Simulation summary

DFT (PBEsol) predicts that CoCsCl₃ [P6₃/mmc] ((0001) biaxial strain, ε = +1.5%) has an atomic volume of 26.1 A^3/atom. In the lab, unstrained CoCsCl3 (P63/mmc) shows a volume of 27.09 Å³/atom (diffraction).
SCAN predicts that Sn₇BaP₁₀ [P1] (remark: doubtful) has a hole conductivity effective mass (directional harmonic mean) of 0.726 m_0.
PBEsol+DMFT gives C11b NbSi₂ [I4/mmm] (shear strain of +6.75% between the [100] and [001] directions) a long-time d-shell moment in the paramagnet (maximum over sites) of 0.056 Bohr magnetons, a maximum instantaneous local moment of a d shell of 1.720 Bohr magnetons and a quasiparticle mass renormalisation of 1.067.
SCAN+rVV10 gives MnHgBr₆ [C2/m] a net magnetization of 0.38 μ_B/atom.